First-principles data

With DFT-r2SCAN, we obtain for lithium titanium vanadium nitride (Li2Ti2VN5) (Ama2, no. 40) a cell volume per atom of 9.6 A^3/atom.
Calculations on Re(NH3)2O(OH)2·2H2O (C2, no. 5) with r2SCAN+rVV10 yield a total magnetic moment per atom of 0.00 μB per atom.
Calculations on scandium tungsten nitride (Sc2WN4) (Fd-3m, no. 227) with DFT-r2SCAN yield a cell volume per atom of 12.2 A^3/atom.
Calculations on the Zr-Co-Rh compound Zr2CoRh5 (P4/mmm, no. 123) with DFT-r2SCAN yield a ρ of 10.49 g/cc, an energy relative to competing phases of 27 meV/atom, a cohesive energy Ec of 6.06 eV/atom and a DOS at EF of 0.63 per eV per atom.
With DFT-r2SCAN, we obtain for GdFe3Be2 (P6/mmm) a ρ of 7.12 g/cc, an energy relative to competing phases of 83 meV/atom, a cohesive energy Ec of 4.30 eV/atom and a DOS at EF of 0.65 per eV per atom.
With DFT-r2SCAN, we obtain for the (011) facet of lautite (AsCuS) a workfunction of 5.08 eV.
With r2SCAN+rVV10, we obtain for Cu2F4N2Ni (P2/m, no. 10) a modulus of rigidity (G) of 17 GPa and an elastic modulus of 45 GPa.
Calculations on the Ag-Bi compound AgBi3 (P-3m1, no. 164) with r2SCAN+rVV10 yield a formation energy of 0.03 eV/atom.
Calculations on the Nb-Mn-Fe compound Nb2MnFe3 (P6_3/mmc, no. 194) with DFT-r2SCAN yield a modulus of rigidity (G) of 91 GPa and an elastic modulus of 230 GPa.
With diffusion Monte Carlo on cohesion (with LDA's fixed nodes), we obtain for beryllium molybdate (I-4, no. 82) an atomisation energy per atom calculated with diffusion QMC of 5.61 eV/atom.
With r2SCAN+U, we obtain for iron vanadium oxide (Fe2VO5) (C2/c, no. 15) a total magnetic moment per atom of 0.00 μB per atom.
Calculations on the Ga-Bi compound Ga3Bi5 (C2/m, no. 12) (no spin) with r2SCAN+rVV10 yield a ρ of 8.88 g/cc, a cohesive energy Ec of 2.72 eV/atom and a DOS at EF of 0.116 per eV per atom.
Calculations on Ba2N5PW (P2_1/m, no. 11) with DFT-r2SCAN yield a total magnetic moment per atom of 0.00 μB per atom.
With r2SCAN+rVV10, we obtain for tricopper arsenide (P-3m1, no. 164) (no spin) a cell volume per atom of 13.6 A^3/atom. Experimentally, Cu3As (P-3c1) has a volume of 13.48 Å³/atom (diffraction).
With r2SCAN+rVV10, we obtain for the Li-Be-Bi compound LiBeBi (P6_3mc, no. 186) a K0 of 51 GPa.
With DFT-HSE06, we obtain for lithium manganese niobium oxide (Li2MnNb2O5) (R3m, no. 160) a calculated energy band gap of 1.81 eV.